{"formula": "chalcopyrite CuAlS2", "sg": "I-42d", "xc": "an optimally tuned hybrid with spin-orbit coupling", "theoretical band gap [eV]": 3.52, "experiment": "band gap 3.5 eV (optical absorption and thermoreflectance)"}
{"formula": "monoclinic ordered Sn0.5Ge0.5O2", "sg": "P2/c", "xc": "r2SCAN", "theoretical band gap [eV]": 2.42}